{"formula": "ZrMoTi₂Si₄", "sg": "Pm, no. 6", "xc": "PBEsol", "formation energy per atom [eV per atom]": -0.73}
{"formula": "Pt₄Zn₃Al", "sg": "I4/mmm, no. 139", "xc": "LDA", "formation energy per atom [eV per atom]": -0.71}
{"formula": "MgYCu₂", "sg": "Fm3̄m, no. 225", "xc": "revTPSS", "formation energy per atom [eV per atom]": -0.14}
{"formula": "Sc₂Ga₂AlN₅", "sg": "R3m, no. 160", "xc": "r²SCAN", "formation energy per atom [eV per atom]": -1.18}
{"formula": "Be₂Si₂Bi₃Sb", "sg": "C2, no. 5", "xc": "r2SCAN+D3(BJ)", "remark": "doubtful: it includes the strain energy of another functional's geometry", "formation energy per atom [eV per atom]": 0.23}
{"formula": "Ga4AlPSb4", "sg": "R3m", "xc": "AM05", "formation energy per atom [eV per atom]": -0.13}
{"formula": "Ti₂As", "sg": "P6̄2m, no. 189", "xc": "r²SCAN", "formation energy per atom [eV per atom]": -0.93}
{"formula": "Zr₂Ni₂Sn", "sg": "Cmmm, no. 65", "xc": "LDA", "formation energy per atom [eV per atom]": -0.62}
{"formula": "hexagonal Ge₂Bi₂Te₅", "xc": "r2SCAN+rVV10", "formation energy per atom [eV per atom]": -0.15, "lab value": "formation enthalpy -210 kJ/mol (powder, 298 K, EMF of concentration cells)"}
{"formula": "NbRuMo₄", "sg": "Cmm2, no. 35", "xc": "SevenNet-l3i5 (machine-learned potential)", "formation energy per atom [eV per atom]": -0.01}
{"formula": "LiGa3As2Te2", "sg": "P-4m2", "xc": "HSE06", "formation energy per atom [eV per atom]": -0.58}
{"formula": "ScCu₂O₄", "sg": "I4₁/a, no. 88", "xc": "r²SCAN", "formation energy per atom [eV per atom]": -1.82}
{"formula": "Pd₅Al", "sg": "C2/m, no. 12", "xc": "HSE06", "formation energy per atom [eV per atom]": -0.56}
{"formula": "NbWGeC₃", "sg": "P3m1, no. 156", "xc": "BEEF-vdW", "formation energy per atom [eV per atom]": 0.42}
{"formula": "Ta₂Nb₄Mo₅W", "sg": "I4/mmm, no. 139", "xc": "r²SCAN", "formation energy per atom [eV per atom]": -0.14}
{"formula": "Cs2Na3LiF6", "sg": "C2", "xc": "RPA@r2SCAN", "formation energy per atom [eV per atom]": -2.92}